DFT results

Task: estimate the PET-OMat-S (machine-learned potential) result for Y₂NiSi₃ (P6̄m2).
Answer: bulk modulus K 94 GPa

Task: estimate the LDA (VWN) result for Mn₃AsC (Pm3̄m) (remark: not the ground state).
Answer: net spin moment 0.53 μB per atom

Task: estimate the PBE0@PBE result for KBiZr₂O₆ (Pmm2) (uniaxially strained by +2.4% along [010]).
Answer: calculated lowest direct band-gap energy E_dir 5.427 eV

Task: estimate the DFT (LDA) result for AgCuCoSn (F4̄3m) (remark: doubtful).
Answer: enthalpy of formation 0.16 eV atom⁻¹

Q: What does DFT-PBEsol give for Cs₅ClBr₄ (I4/m) (shear strain of +3% between the [100] and [001] directions)?
A: The mean nearest-neighbour distance is 3.516 angstrom, the shortest bond length from Cs to its first coordination sphere is 3.475 angstrom and the maximum first-shell bond length around cesium is 3.624 angstrom.

Task: estimate the DFT-PBE result for Fe₂PtNi₅ (P4/mmm) (uniaxially strained by +1% along [001], zero transverse strain).
Answer: average DOS within approximately ±0.2 eV of the Fermi level 0.743 states/eV per atom, DOS spin polarization near E_F -59.92 % and largest local magnetic moment (spin contribution) 3.037 μ_B

Task: estimate the DFT-PBE result for MgPb (Pmma) (-1% uniaxial strain along [010]).
Answer: average DOS within approximately ±0.2 eV of the Fermi level 0.439 states/eV per atom, ⟨v_F⟩ 10.63 10⁵ m/s and uniaxial stress σ (positive in tension) -0.262 GPa

Task: estimate the PET-OMat-S (machine-learned potential) result for In₃NPAs (P3m1) (remark: without LO-TO splitting).
Answer: highest optical phonon frequency at Γ 470 cm^-1

Q: What does PBE+U give for NaCoMnF₆ (P4₂nm)?
A: The largest local magnetic moment (spin contribution) is 3.880 μ_B.

Task: estimate the GW (G₀W₀@PBEsol) result for cubic HfO2 (Fm-3m).
Answer: calculated lowest direct band-gap energy E_dir 5.346 eV
In experiments on HfO2 (phase not stated), the smallest direct gap is 5.9 eV.

Task: estimate the GW (G₀W₀@PBE) result for MgZn₃O₄ (I4̄2m) (under biaxial strain of +1.5% in the (001) plane).
Answer: calculated lowest direct band-gap energy E_dir 2.592 eV
Measurements on MgZn3O4 (alloy, P63mc) find a band gap of 3.83 eV (film, optical absorption).

Task: estimate the DFT-PBE result for TiAl₂ (Cmmm).
Answer: maximum first-shell bond length around aluminum 2.902 angstrom

Q: What does DFT (LDA) give for YGaN₂ (P4̄m2)?
A: The bulk modulus K is 141 GPa.

Task: estimate the PBE+D3 result for Sb₄SeS (P3̄m1) (remark: doubtful: it includes the strain energy of another functional's geometry).
Answer: enthalpy of formation -0.10 eV atom⁻¹

Q: What does DFT (LDA) give for Li₅ScN₂Te (P4/mmm) (remark: doubtful)?
A: The average DOS within approximately ±0.2 eV of the Fermi level is 0.070 states/eV per atom.

Q: What does MACE-MPA-0 (machine-learned potential) give for HfTaGe2Si2 (C2)?
A: The bulk modulus K is 172 GPa.